Calculated properties

PET-OMat-S (machine-learned potential) gives bismuth niobium oxide (BiNbO4) (Cmc2_1) (-1% uniaxial strain along [100]) a total energy per atom referenced to zero strain of 1.118 meV/atom and an axial stress under uniaxial loading (tensile positive) of -2.348 GPa. r2SCAN gives yttrium aluminum silicide (Y2Al3Si2) (C2/m) (-3.6% biaxial strain in the (100) plane) a longest Si bond length in the first coordination shell of 2.978 Å and a strain perpendicular to the (100) plane of 1.915 %. r2SCAN predicts that AuGaSnSe4 (I-4) has an average electron effective mass of 0.12 m_0. mBEEF predicts that Zr2Pd2InAs (I-42d) (remark: doubtful) has an average electron effective mass of 0.53 m_0. rev-vdW-DF2 predicts that CuC2N3 (Cmcm) has a calculated bandgap of 2.13 eV. r2SCAN+D3(BJ) gives C6H8Cl6Cu2N4 (P-1) (-2.4% biaxial strain in the (001) plane) (remark: not the ground state; doubtful) an average electron effective mass of 2.91 m_0. r2SCAN gives Tl2SnSeTe (P21/m) a directionally averaged hole effective mass (harmonic mean) of 0.231 m_0 and a median of the optical transition energies of 2.760 eV. r2SCAN gives barium hafnium oxide (Ba4Hf3O10) (I4/mmm) (-3% uniaxial strain along [001]) a volume of 15.1 A^3/atom. rev-vdW-DF2 gives iron platinum fluoride (FePtF6) (P-31c) (spins ferromagnetic) an electronic density of states near the Fermi level (within about 0.4 eV) of 0.434 states/eV per atom, a spin polarization P close to the Fermi level of -96.26 % and a maximum local spin moment of 3.786 μB. PET-OMAD-S (machine-learned potential) gives scandium indium sulfide (ScInS2) (P6_3/mmc) (-0.5% biaxial strain in the (10-10) plane) a volume of 21.3 A^3/atom. LDA gives ordered In0.5Al0.5P0.5As0.5 (P3m1) a calculated bandgap of 0.78 eV. r2SCAN predicts that NaLiHfTeO6 (R3) has an energy at which optical absorption first reaches 10 per micrometre of 4.641 eV, a reflectivity at 589 nm of 9.510 %, a refractive index at a wavelength of 589 nm of 1.892, an optical constant k at λ = 589 nm of 0.000, a refractive index at a wavelength of 193 nm of 1.991 and an optical constant k at λ = 193 nm of 0.192. PBEsol gives Y2W (I4/mmm) (at 2 GPa) an electronic density of states near the Fermi level (within about 0.2 eV) of 1.414 states/eV per atom and an average Fermi velocity of 3.446 10⁵ m/s. LDA+SOC predicts that NiAs-type AlAs (P6_3/mmc) (-1% uniaxial strain along [0001]) has an electronic density of states near the Fermi level (within about 0.2 eV) of 0.178 states/eV per atom and an average Fermi velocity of 7.126 10⁵ m/s. r2SCAN gives Cu3As2O8 (P-1) (remark: not the ground state) a maximum local spin moment of 0.723 μB. mBEEF gives Ag2CoSiTe4 (I-42m) an electronic density of states near the Fermi level (within about 0.2 eV) of 0.210 states/eV per atom, a spin polarization P close to the Fermi level of -88.26 % and a maximum local spin moment of 2.292 μB. HSE06+D3(BJ) gives SeO3 (P-42_1c) a calculated direct band gap of 4.362 eV. SevenNet-0 (machine-learned potential) predicts that CTi2 (P-3m1) has a K0 of 123 GPa. r2SCAN gives scandium gallium nitride (ScGa2N3) (Amm2) a directionally averaged hole effective mass (harmonic mean) of 0.316 m_0. PBEsol predicts that yttrium tantalum sulfide (Y3TaS7) (Cmcm) (remark: doubtful) has an average electron effective mass of 0.31 m_0. r2SCAN gives CaIn2As (P4/mmm) a K0 of 44 GPa. PET-OMat-S (machine-learned potential) gives Ta3Co2Ga3 intermetallic (P-62m) (remark: without LO-TO splitting) a top zone-centre optical mode of 251 cm⁻¹. mBEEF gives Mo3S5Se (R3) (remark: doubtful: it includes the strain energy of another functional's geometry) a ΔEf of -0.61 eV/atom. OFR2 gives NbCo4Ti5 intermetallic (P4/mmm) (at 9 GPa) a net magnetic moment μ of 0.33 μB/atom. In experiments on unstrained La4Ti3O12 (R-3), the volume is 12.33 Å³/atom (diffraction). PBEsol predicts that lanthanum titanium oxide (La4Ti3O12) (R-3) (-0.8% biaxial strain in the (0001) plane) has a volume of 11.9 A^3/atom. r2SCAN gives Rh2Ir4In7Sn intermetallic (Pm) an electronic density of states near the Fermi level (within about 0.4 eV) of 0.570 states/eV per atom. PET-OMAD-S (machine-learned potential) predicts that Ni3Pd3Sn2 (P21/m) (+4.5% shear strain between [001] and [010]) has a total energy per atom referenced to zero strain of 5.044 meV/atom and a shear component of the stress tensor of 2.469 GPa. PBE0-1/3 predicts that Au2GaAsSe4 (I-4) (on the lattice of Ag2GaAsSe4) has a calculated bandgap of 2.03 eV. SCAN+rVV10 gives C4H4Cl2HgN2O (P2_1/c) (remark: doubtful: the result may have an error that comes from the set-up or the analysis) an average electron effective mass of 2.71 m_0. r2SCAN gives SrB2PbS6 (R-3) a ΔEf of -0.75 eV/atom. r2SCAN gives In2Ga2PSb3 (P3m1) (-1.6% biaxial strain in the (0001) plane) a total energy per atom referenced to zero strain of 5.418 meV/atom and an avg. in-plane stress (+ = tension) of -1.841 GPa. r2SCAN gives CrTe2 (C2/m) (spins up-up-down) (remark: doubtful) a ΔE relative to the FM-initialised state of 49.13 meV per Cr atom.